When Na6BiSb in P-6m2 is calculated with PBE, the volume per atom is 30.7 Å3/atom.
We ran r2SCAN+U on KFeSi2O6 in P1 and found that its volume per atom is 15.4 Å3/atom.
We ran r2SCAN on Na2Mg6O7 in R-3m and found that its volume per atom is 11.2 Å3/atom.
When Re2RuRh2 in R3m is calculated with r2SCAN, the volume per atom is 14.1 Å3/atom.
When RbOsCl6 in R-3 is calculated with HSE06, the volume per atom is 30.2 Å3/atom.
When monoclinic Na2CO3 is calculated with r2SCAN, the volume per atom is 11.2 Å3/atom. In experiments on it, the volume is 11.39 Å³/atom (110 K, diffraction).
When brannerite-type MgV2O6 is calculated with r2SCAN+U, the volume per atom is 11.2 Å3/atom. In experiments on it, the volume is 11.28 Å³/atom (diffraction).
When CaO2 in Pna21 is calculated with r2SCAN, the volume per atom is 12.4 Å3/atom.
We ran r2SCAN+U on Cs2FeScO4 in F-43m and found that its volume per atom is 21.2 Å3/atom.
When BaCu2O3 in Cmmm is calculated with r2SCAN, the volume per atom is 14.9 Å3/atom.
We ran PBE on Cs2PtHg in P-3m1 and found that its volume per atom is 42.7 Å3/atom.
When Na2OsCl6 in P21/c is calculated with r2SCAN, the volume per atom is 23.8 Å3/atom.
When KCaCuF6 in R-3m is calculated with r2SCAN, the volume per atom is 15.6 Å3/atom.
When Cs2PtSb2 in Cmmm is calculated with PBE, the volume per atom is 40.3 Å3/atom.
We ran PBE on defect chalcopyrite ZnGa2Se4 in I-4 and found that its volume per atom is 25.1 Å3/atom.
We ran r2SCAN on ScCuSi in P-6m2 and found that its volume per atom is 15.6 Å3/atom.